Computed values

When CrNb3 (space group P4/mmm, #123) is calculated with DFT (PBEsol) (remark: without LO-TO splitting), the maximum zone-center phonon frequency (no LO-TO splitting) is 274 cm^-1.
When ordered In0.5Ga0.5S0.75Se0.25 (space group R3m, #160) (+1% biaxial strain in the (0001) plane) is calculated with HSE06+D3(BJ) (remark: without LO-TO splitting), the maximum zone-center phonon frequency (no LO-TO splitting) is 329 cm^-1.
We ran HSE06 hybrid DFT on VCa5O6 (space group C2/m, #12) (+2% uniaxial strain along [010], other dimensions held) (remark: not the ground state; without LO-TO splitting) and found that its maximum zone-center phonon frequency (no LO-TO splitting) is 485 cm^-1.
We ran HSE06 hybrid DFT on Ca2SrBaP2O (space group I4mm, #107) (+1% uniaxial strain along [001], other dimensions held) (remark: without LO-TO splitting) and found that its maximum zone-center phonon frequency (no LO-TO splitting) is 379 cm^-1.
We ran r²SCAN+D3(BJ) on α-MgCl2 (remark: without LO-TO splitting) and found that its maximum zone-center phonon frequency (no LO-TO splitting) is 353 cm^-1.
We ran r2SCAN meta-GGA on CdP2O6 (space group P-31m, #162) (remark: without LO-TO splitting) and found that its maximum zone-center phonon frequency (no LO-TO splitting) is 898 cm^-1.
In experiments on unstrained CdBa2TeO6 (Fm-3m), the highest zone-centre phonon is 745 cm⁻¹ (powder, Raman). We ran r2SCAN meta-GGA on CdBa2TeO6 (space group R-3, #148) (+2.4% biaxial strain in the (0001) plane) (remark: without LO-TO splitting) and found that its maximum zone-center phonon frequency (no LO-TO splitting) is 691 cm^-1.
We ran rigid-ion Morse (force field) on Zn2SiO4-III (space group Pnma, #62) (+3% shear strain between [001] and [010]) (remark: without LO-TO splitting) and found that its maximum zone-center phonon frequency (no LO-TO splitting) is 919 cm^-1.